Simulation summary

PBE+D2 run on ZrNBr (space group Pmmn), sheet, 1 layer finished: theoretical E_g^dir = 1.853 eV
PBE0@PBE run on monoclinic SnPb₃O₄ (space group Pm), nanosheet, 1 layer finished: theoretical E_g^dir = 3.973 eV
HSE06@PBE run on SnSiO4 (space group P-421m) finished: theoretical E_g^dir = 3.966 eV
LDA run on zinc blende ZnS (space group F4̄3m) finished: theoretical E_g^dir = 1.921 eV [observed: band gap 3.6 eV (sphalerite, at Γ)]
PBE0@PBE run on zinc blende GaP, (110) surface, 17.3 Å film finished: theoretical E_g^dir = 3.060 eV [observed: bulk GaP (F-43m): smallest direct gap 2.78 eV (298 K, at zone centre)]
PBE+D3 run on monoclinic InSe, nanosheet, 4 layers finished: theoretical E_g^dir = 1.318 eV [observed: bulk InSe (hexagonal layered): smallest direct gap 1.4 eV]
HSEsol run on orthorhombic ordered HgSe₀.₅Te₀.₅ (space group Pmc2₁), (110) surface, 11.6 Å film finished: theoretical E_g^dir = 0.917 eV
HSE06@PBE run on beta-Si₃N₄, (0001) surface, 5.8 Å film finished: theoretical E_g^dir = 3.717 eV [observed: bulk Si3N4 (cubic spinel, Fd-3m): band gap 4.8 eV (powder, soft X-ray absorption and emission spectroscopy)]
rev-vdW-DF2+U run on rhombohedral ZnCdSeTe (space group R3m), (112̄0) surface, 8.6 Å film finished: theoretical E_g^dir = 1.539 eV
PBE run on rutile MgF₂, (001) surface, 9.3 Å film finished: theoretical E_g^dir = 6.039 eV [observed: bulk MgF2 (P42/mnm): band gap 12.4 eV (reflectance)]
HSE06@PBE run on In3P2As (space group P3m1), (11-20) surface, 8.4 Å film finished: theoretical E_g^dir = 1.701 eV
HSEsol run on orthorhombic ordered Hf₀.₅Ti₀.₅O₂ (space group Pmn2₁), (100) surface, 7.8 Å film finished: theoretical E_g^dir = 5.496 eV
HSE06@PBE run on SnZrS₄, thin (110)-oriented layer, about 8 Å thick ({100} on the underlying cubic axes) finished: theoretical E_g^dir = 1.879 eV
PBE+D3(BJ) run on trigonal ordered In₀.₅Ga₀.₅Se (space group P3m1), nanosheet, 2 layers finished: theoretical E_g^dir = 1.132 eV
r2SCAN run on trigonal Zn₂CaP₂ (space group P3̄m1) finished: theoretical E_g^dir = 1.442 eV
r2SCAN run on chalcopyrite AlCuS₂ (space group I4̄2d) finished: theoretical E_g^dir = 2.123 eV [observed: band gap 3.49 eV (300 K, optical)]